CoNi5 in #10 by MACE-MPA-0 (machine-learned potential) → V/N 10.9 Å³/atom
1T-Te2Zr, substitutional sodium impurity at the zirconium site, substitution level 1/9 by LDA → energy of substitution 2.77 eV
Ba2MgSi4Zn3 in #115, substitutional lead impurity at the silicon site (site 1 of 3), Pb doping level: 5% by LDA (remark: doubtful) → DOS within ~0.4 eV of EF 0.227 states/eV per atom
HfTi2Al4 in I4/mmm, (101) surface, 16.6 Å film by SOGGA → DOS within ~0.2 eV of EF 0.861 states/eV per atom
Co6Ga4Ge3Sn in #5 by HSE06 → calculated bandgap energy 0.00 eV
PoGa2Se4 in I4/m, (100) surface, 11.3 Å film by OFR2 → ionisation energy 5.60 eV
Mo2SSe3 in Pmm2, Cr substituting for Mo (site 3 of 4), 1 in 8 by evGW0@r2SCAN → calculated largest energy gap near the Fermi level 1.051 eV, calculated energy separation between the highest filled and lowest empty states 1.051 eV
TaNb3AsP3 in Cm, Sb substituting for P (site 5 of 6), 1 in 12 by r2SCAN → a 15.37 Å, unit-cell edge length b 3.411 Å, unit-cell parameter c 12.06 Å, mean distance between the dopant and its 6 nearest neighbours 2.690 Å, ΔV_atom/V_atom 2.034 %
AlCu2(10-10) slab in #164, film thickness 14.2 Å by HISS (remark: doubtful: it includes the strain energy of another functional's geometry) → surface energy σ 1.81 J/m^2
Ba2TiSnO6 in P4/mmm by PBEsol → formation enthalpy -2.74 eV per atom
Ga2In3P4Sb(11-20) slab in #160, film thickness 4.1 Å by r2SCAN → E_vac − E_CBM 3.67 eV
Zr2Ti4VN7 in Imm2 by PBEsol → bulk modulus K 288 GPa
Pt7Rh2(10-10) slab in #162, film thickness 12.4 Å by r2SCAN → avg. NN distance rNN 2.669 Å, separation of the film's two opposite outermost atomic planes 10.82 Å, min. internuclear distance 2.569 Å
O5SiSnZn in #15 by r2SCAN (remark: doubtful) → hole effective mass (harmonic mean over directions) 1.403 m_e
4H-GaSe by HSE06@PBE → calculated bandgap energy 1.70 eV; vs lab value: GaSe (P63mc): band gap 3.5 eV (film, 1 layer, 77 K, scanning tunnelling spectroscopy)
F6KOs in #148, neutral fluorine vacancy, 24-atom simulation cell by MS2 → net spin magnetic moment per cell 8 μB, largest on-site spin moment 2.199 μB
Ge in P-3m1, Rh substituting for Ge, 1 in 36 by AM05 (remark: doubtful: it includes the strain energy of another functional's geometry) → energy of substitution 0.45 eV
KSbZn in #187, substitutional lithium impurity at the zinc site, substitution level 1/8 by r2SCAN → energy of substitution 0.04 eV
W3Mo in P4/nmm, (100) surface, 9.4 Å film by EAM (force field) → surface energy σ 2.86 J/m^2
rhombohedral FOSm(0001) slab, film thickness 6.4 Å by HLE17 → DOS within ~0.2 eV of EF 1.484 states/eV per atom, DOS spin polarization near EF 100 %, largest on-site spin moment 5.192 μB
CdZrF6 in Fm-3m by HSE06 → calculated bandgap energy 8.18 eV
Ca3In12Mg in #123, neutral calcium interstitial, 32-atom simulation cell by r2SCAN → maximum host-atom displacement 3.809 Å
Co2GeMn2Si(11-20) slab in #187, film thickness 4.0 Å by LDA → net magnetization 1.08 μ_B/atom
tolovkite (IrSSb) in #198, substitutional bromine impurity at the sulfur site, substitution level 1/8 by AM05 (remark: doubtful: it includes the strain energy of another functional's geometry) → energy of substitution 2.09 eV
MgS in #59, substitutional calcium impurity at the magnesium site (site 2 of 2), substitution level 1/24 by HSE06 → a 4.059 Å, unit-cell edge length b 12.47 Å, unit-cell parameter c 5.880 Å, mean distance between the dopant and its 4 nearest neighbours 2.678 Å, ΔV_atom/V_atom 1.205 %
Co2Ir2Ru(0001) slab in #166, film thickness 10.5 Å by r2SCAN+rVV10 (remark: doubtful: it includes the strain energy of another functional's geometry) → surface energy σ 2.24 J/m^2
Hf5NiRu4(110) slab in #123, film thickness 4.5 Å by r2SCAN → work function Φ 4.08 eV
AgInSe2 in #166, substitutional phosphorus impurity at the indium site, substitution level 1/7 by HSE06 (remark: doubtful: it includes the strain energy of another functional's geometry) → energy of substitution 1.73 eV
Hf2NbAg in P4/mmm, (110) surface, 4.8 Å film by HSE06 → calculated bandgap energy 0.00 eV
SbZr2(100) slab in #139, film thickness 6.1 Å by TM (remark: doubtful: it includes the strain energy of another functional's geometry) → surface energy σ 1.80 J/m^2
α-PbO2-type O2Sn, substitutional lutetium impurity at the tin site, substitution level 1/8 by PBEsol → net spin magnetic moment per cell 1 μB, largest on-site spin moment 0.138 μB
Al3C3Sc in #194, substitutional titanium impurity at the scandium site, substitution level 1/6 by HSE06 → calculated largest energy gap near the Fermi level 0.282 eV, calculated energy separation between the highest filled and lowest empty states 0.000 eV